First-principles data

- trimanganese dinitride (#139), under biaxial strain of +1% in the (001) plane: PET-OMat-S (machine-learned potential) (remark: not the ground state) elastic strain energy 2.150 meV/atom, average of the two in-plane principal stresses (tension taken as positive) 3.305 GPa
- stannite-type Cu$_2$HgGeS$_4$, -2% uniaxial deformation along [100]: DFT-PBEsol volume per atom 19.4 A^3/atom [measured: unstrained Cu2HgGeS4 (I-42m): volume 19.84 Å³/atom (diffraction)]
- CrPd2Ag (P4/mmm): DFT (LDA) net magnetization 0.84 μB per atom
- Pb$_2$BO$_3$Br (#150): DFT-PBEsol (remark: without LO-TO splitting) highest Γ-point phonon frequency 1200 cm-1
- strontium metaplumbate (#167), in the unit cell of SrTiO$_3$: MS-B86bl theoretical minimum vertical band gap 1.237 eV [measured: unstrained SrPbO3 (Pnma): band gap 1.76 eV (optical)]
- MnZn$_3$Te$_2$Se$_2$ (#35): DFT-r2SCAN (remark: not the ground state) volume per atom 26.1 A^3/atom
- ordered In$_{0.4}$Ga$_{0.6}$N (#160), -0.5% uniaxial deformation along [11$\bar{2}$0]: GFN1-xTB (tight binding) volume per atom 14.4 A^3/atom
- NaNCO (#8), in the unit cell of AgNCO: rVV10 (remark: doubtful) hole effective mass (harmonic mean over directions) 3.523 m_0
- HfZr3GeO10 (R3m): DFT-r2SCAN theoretical band gap E$_g$ 2.87 eV
- B2 VRu, +2.4% uniaxial deformation along [111], cell otherwise fixed: SCAN N(E) within ~0.2 eV of E$_F$ 1.562 states/eV per atom, avg. Fermi velocity v$_F$ 3.142 10⁵ m/s, elastic strain energy 7.908 meV/atom, σ$_{uniaxial}$ (tensile > 0) 9.309 GPa
- TeSe$_3$O$_8$ (#6), +2% uniaxial deformation along [010], cell otherwise fixed: DD-r2SCANH E$_{onset}$ (α = 10 μm⁻¹) 5.960 eV, reflectance (589 nm) 10.98 %, index of refraction n for 589 nm light 1.991, imaginary refractive index (589 nm) 0.000, index of refraction n for 193 nm light 3.074, imaginary refractive index (193 nm) 0.646
- A-type yttrium sesquioxide (#164), -1.2% uniaxial deformation along [1$\bar{1}$00]: HSE06+BSE refractive index at 589 nm including excitonic effects 2.163 [measured: unstrained Y2O3 (Ia-3): refractive index 1.92 (mean index)]